DFT results

crystal	symmetry	system	functional	volume [Å³/atom]	measured
Ag₂Ga₂La₃NiSn	Amm2, #38	-	MACE-MPA-0 (machine-learned potential)	23	-
Pt₂S₆V	P3̄m1, #164	-	rev-vdW-DF2	18	-
Gd₂OSc₂	P4/mmm, #123	under an applied pressure of 8 GPa	DFT-PBEsol	19	-
C5H5ClIAs	P21/m	-	rVV10	16	-
Ru2Ge3	R-3c	-	DFT-r2SCAN	17	Ru2Ge3 (Pbcn): volume 15.11 Å³/atom (diffraction)
LaZrPd6	P4/mmm	+1.5% uniaxial strain along [100]	DFT-r2SCAN	17	-
Ba₃Mg₄Sr	P4/mmm, #123	+3% [001] uniaxial strain	SevenNet-l3i5 (machine-learned potential)	41	-
RuSiTi	P6̄2m, #189	-	DFT-r2SCAN	14	RuSiTi (Ima2): volume 14.16 Å³/atom (diffraction)
Au₃InO₆	P1̄, #2	-	DFT-r2SCAN	14	-
VNi2Si	P21/m	at 20 GPa	DFT-PBEsol	10	-
O₄PbSi	F4̄3m, #216	-	DFT-PBEsol	24	-
MoNbW₅	Fmm2, #42	-2% isotropic strain within the (010) plane	DFT-PBEsol	15	-
BiCoTa₃	P2₁/m, #11	-	PET-OMat-S (machine-learned potential)	19	-
Cl₈OPSb	Pnma, #62	-	HSE06+D3(BJ)	26	volume 26.86 Å³/atom (diffraction)
Hg₃Se₂Te	Cmc2₁, #36	-3% [001] uniaxial strain	DFT-PBEsol	30	-
C₃Sn₂Zr₅	R3̄m, #166	-	DFT-PBEsol	17	-
CaPTeY	R3m, #160	-	SG4	26	-
C₆H₂B₂Cl₂O₄	P1̄, #2	under an applied pressure of 4 GPa	r2SCAN+D3(BJ)-ATM	11	C6H2B2Cl2O4 (P-1) at ambient pressure: volume 13.04 Å³/atom (100 K, diffraction)
CaO₆Pb₂Ru	R3̄, #148	-	DFT-PBEsol	14	-
CuSr	P6₃/mmc, #194	-	DFT-HSE06	32	-
Cd₅Hg₃S₈	P3m1, #156	+0.8% isotropic strain within the (112̄0) plane	PET-OMat-S+D3(BJ) (machine-learned potential)	26	-
Mn₄NbW	P3̄m1, #164	+2% isotropic strain within the (0001) plane	PET-MAD-S 1.6 (machine-learned potential)	13	-
InGa6P5As2	R3m	-	DFT-r2SCAN	22	-
Ca₃Y	Cmmm, #65	-	optPBE-vdW	38	-
BaYbFe4O7	I-4	-	DFT-r2SCAN	14	-
Na2ScPSe2S2	P2/m	-	DFT-r2SCAN	21	-
SiTiV	P4/nmm, #129	-	HISS	14	-
Cu₃MoTi₃	R3m, #160	-	DFT-r2SCAN	15	-
Ga₂In₅Sb₇	R3m, #160	-	MACE-MPA-0 (machine-learned potential)	34	-
BY	Cmcm, #63	-	DFT-PBEsol	18	-
InAl3N3As	Cm	-	DFT-HSE06	16	-
CeCoGeH	P4/nmm	-	DFT-PBEsol	14	volume 15.78 Å³/atom (diffraction)